DFT results

* Cs2Rb2KNaAs2 [P3m1]: DFT (LDA) DOS near EF (about ±0.4 eV) 0.651 states/eV per atom
* L12 Ni3Fe [Pm-3m], Cd substituting for Ni, 1 in 24: DFT-PBEsol ΔE_sub 1.36 eV
* Ca2RhIn3 [P63/mmc]: DFT-r2SCAN DOS near EF (about ±0.4 eV) 0.473 states/eV per atom
* MgSc2Ni [P4/mmm], substitutional zinc impurity at the magnesium site, 1 of 8 replaced: r2SCAN+SOC (remark: doubtful: it includes the strain energy of another functional's geometry) ΔE_sub -0.30 eV
* YRhIn [P-62m]: vdW-DF3-opt1 DOS near EF (about ±0.2 eV) 0.673 states/eV per atom
* stishovite (SiO2) [P42/mnm]: SevenNet-l3i5 (machine-learned potential) volume 8.0 Å^3/atom [measured: volume = 7.75 Å³/atom (diffraction)]
* Zr5Cu3 [P4/mmm], neutral oxygen interstitial defect, 32 atoms/cell: DFT (LDA) DOS near EF (about ±0.4 eV) 0.854 states/eV per atom
* KIn2ClBr2 [I4/mmm], Rb substituting for K, 1 in 5: DFT-PBEsol median energy of optical transitions 4.301 eV
* NbWS3Se [P21/m]: HSE06+D3(BJ) calculated energy gap 0.00 eV
* PdSn4 [P4/nbm], (101) facet, 8.5 Å thick: DFT-PBEsol calculated energy gap 0.00 eV
* Nb2TiVO8 [Cmmm], (100) facet, 9.9 Å thick: r2SCAN+D3(BJ)-ATM (remark: doubtful: it includes the strain energy of another functional's geometry) γ_surf 1.32 J m-2
* Al4GaP3As2 [Cm], neutral gallium-on-phosphorus antisite defect (site 3 of 3), 30 atoms/cell: DFT-HSE06 calculated largest spacing between adjacent energy levels near the Fermi level 0.983 eV, calculated energy separation between the highest filled and lowest empty states 0.000 eV